DFT results

| Compound | Symmetry | Case | Theory | Remark | Result | measured |
|---|---|---|---|---|---|---|
| Zn2LaSbO6 | R-3, rhombohedral | - | GW (G0W0 from PBEsol) | - | theoretical VBM–CBM gap 4.48 eV | - |
| Mo6AlGa | Pm-3, cubic | - | GGA-PBE | - | formation energy per atom -0.20 eV per atom | - |
| GeSnO4 | P2_1/c, monoclinic | (001) in-plane biaxial strain of +0.8% | GGA-PBE | - | longest Sn bond length in the first coordination shell 2.099 Å; strain component in the direction normal to (001) -0.548 % | - |
| cubic perovskite cesium copper trichloride | - | - | GGA-PBE | doubtful | B0 33 GPa | CsCuCl3 (distorted hexagonal perovskite, P6522): bulk modulus 17 GPa (300 K, synchrotron powder XRD in diamond anvil cell) |
| PdTa2S3Se3 | - | ultrathin sheet, uniaxial strain of +4.8% in the sheet plane, transverse to the shortest primitive vector | GGA-PBE | - | resulting in-plane strain in the transverse direction -0.682 % | - |
| Na4BrCl3 | Pm-3m, cubic | +4.5% biaxial strain parallel to (001), zero out-of-plane strain | PET-MAD-S 1.6 (machine-learned potential) | - | total energy per atom referenced to zero strain 16.48 meV/atom; mean in-plane stress (negative in compression) 2.218 GPa | - |
| PtIr3GeSi3 | Pm, monoclinic | uniaxial strain ε = +2.4% along [010] | GGA-PBEsol | - | longest Si bond length in the first coordination shell 2.869 Å; mean transverse strain ε_trans -0.798 % | - |
| Pt5Ni3Ge2Si6 | Pm, monoclinic | uniaxial strain ε = +0.75% along [100] | PET-OMat-S (machine-learned potential) | - | total energy per atom referenced to zero strain 0.426 meV/atom; tension-positive uniaxial stress 1.237 GPa | - |
| Sn7Ge | P-43m, cubic | (110) in-plane biaxial strain of -1.5% | r2SCAN meta-GGA | - | density of states within about 0.2 eV of the Fermi energy 0.054 states/eV per atom | - |
| GdYN2 | P-6m2 | at 10 GPa | revPBE | - | magnetic moment 1.75 μB per atom | - |
| CoBi | P6_3/mmc, hexagonal | - | AM05 | - | density of states within about 0.2 eV of the Fermi energy 0.957 states/eV per atom; mean Fermi velocity ⟨vF⟩ 3.786 10⁵ m/s | - |
| Ba2SrPBi | P4/mmm, tetragonal | - | MACE-MPA-0 (machine-learned potential) | - | V/N 40.4 Å3/atom | - |
| TaWSe4 | P-6m2, hexagonal | - | rev-vdW-DF2 | - | V/N 21.3 Å3/atom | - |
| WMoO6 | P4cc, tetragonal | - | GGA-PBEsol | - | V/N 13.5 Å3/atom | - |
| InGa2AlO6 | Cm, monoclinic | - | GGA-PBEsol | - | V/N 11.2 Å3/atom | - |
| TiO2 | Fm-3m | on the lattice of ZrO2 | GGA-PBE | - | C11 377.1 GPa; C12 -17.41 GPa; C44 -4.50 GPa | - |
| W2Mo | Fmmm, orthorhombic | - | EAM (force field) | - | V/N 15.8 Å3/atom | - |
| CuFeRh2F12 | P-1, triclinic | - | GGA-PBEsol | - | largest atomic spin magnetic moment 3.993 Bohr magnetons | - |
| NbWS4 | - | ultrathin sheet, in-plane strain: +2.4%, biaxial | GGA-PBEsol | - | density of states within about 0.2 eV of the Fermi energy 0.400 states/eV per atom; total energy per atom referenced to zero strain 18.00 meV/atom; mean in-plane stress (σxx + σyy)/2 (negative in compression) 3.768 N/m | - |
| Fe2CoNi2 | I4mm, tetragonal | - | DFT-LDA | doubtful: it includes the strain energy of another functional's geometry | formation energy per atom 0.11 eV per atom | - |
| Sc3Ga2AlN6 | Cm, monoclinic | +1.6% biaxial strain parallel to (100), zero out-of-plane strain | PBEsol0 | - | theoretical min. direct gap 3.986 eV | - |
| heazlewoodite-type trinickel diselenide | - | (0001) in-plane biaxial strain of -1% | GGA-PBEsol | - | unit-cell edge length a 5.883 Å; unit-cell edge length c 7.175 Å; mass density 7.738 g/cm^3; average distance from each atom to its closest neighbor 2.318 Å; d_min(Se–first shell) 2.318 Å; longest Se bond length in the first coordination shell 2.365 Å | unstrained Ni3Se2 (rhombohedral, R32): density 7.2 g/cm³ (pycnometer); unstrained Ni3Se2 (α, heazlewoodite type, R32): a = 6.03 Å (X-ray diffraction) |
| ZrSSe | C2/m, monoclinic | uniaxial strain ε = -0.75% along [010] | PBE+D3(BJ) | - | V/N 23.0 Å3/atom | - |
| TaW | R-3m, rhombohedral | - | PET-MAD-S 1.6 (machine-learned potential) | - | energy relative to the Cmmm phase 445.0 meV/atom | - |